Simulation summary

[MACE-MPA-0 (machine-learned potential)] Eu3Sn2Se2Te3 [C2/m]: volume = 32 Å³/atom
[PBEsol] AuMgCaSi2 [I-4m2]: volume = 19 Å³/atom
[PET-MAD-S 1.6 (machine-learned potential)] Ga2La [P6/mmm]: volume = 24 Å³/atom [measured: volume = 23.71 Å³/atom (diffraction)]
[SevenNet-l3i5 (machine-learned potential)] Ag2AsOF5 [Imm2], -1% biaxial strain in the (001) plane: volume = 18 Å³/atom
[MACE-MPA-0 (machine-learned potential)] ordered Hf0.5Ti0.5Ag5 [I4/mmm], +1% uniaxial strain along [001]: volume = 18 Å³/atom
[PBEsol] Sn2InPd3 [P-6m2], at 1 GPa: volume = 20 Å³/atom
[r²SCAN] BeCu4S5 [R3m], -1% biaxial strain in the (11-20) plane: volume = 17 Å³/atom
[r²SCAN] Sc2GeO5 [C2/c], +2% uniaxial strain along [010]: volume = 13 Å³/atom [measured: unstrained Sc2GeO5 (C2/c): volume = 12.69 Å³/atom (diffraction)]
[r²SCAN] CoScBC [Pm], Pm order with 33% unlike pairs: volume = 11 Å³/atom
[MACE-MPA-0 (machine-learned potential)] ordered Mg0.25Hg0.75S0.5Se0.5 [R3m], -1% biaxial strain in the (0001) plane: volume = 28 Å³/atom
[r2SCAN+D3(BJ)] alpha-CF4, at 6 GPa: volume = 10 Å³/atom [measured: CF4 (C2/c) at ambient pressure: volume = 13.32 Å³/atom (diffraction)]
[r²SCAN] Ga3Co4Ge [R-3m]: volume = 12 Å³/atom